DFT results

r2SCAN+rVV10 gives the 193Ir Mössbauer spectrum of Sr₆IrSb₂ (space group #189) a nuclear quadrupole splitting of Ir of -0.13 mm/s, an electric field gradient (EFG) V_zz at iridium nuclei of -0.84 ×10²¹ V/m² and an EFG asymmetry parameter η at the Ir site of 0.00.
As measured, SrRuO3 (orthorhombic distorted perovskite, Pnma) has a resistivity of 150 μΩ cm (300 K, four-probe resistivity). PBEsol gives monostrontium ruthenate (space group #167) an intrinsic resistivity at 300 K of 54 μΩ cm.
r2SCAN+U predicts that Ni₂GaO₄ (space group #227) has a CIELAB lightness of 35, a CIELAB a* (+ red, − green) of 34, a CIELAB yellow-blue coordinate b* of -2 and a C*_ab of 34.
r2SCAN+rVV10 with HSE06 band edges gives P-1 CaGe2O5(010) on P4/nmm BiOBr(001) (remark: this method missed its lab check) a conduction band offset E_c(CaGe₂O₅) − E_c(BiOBr) of 0.42 eV.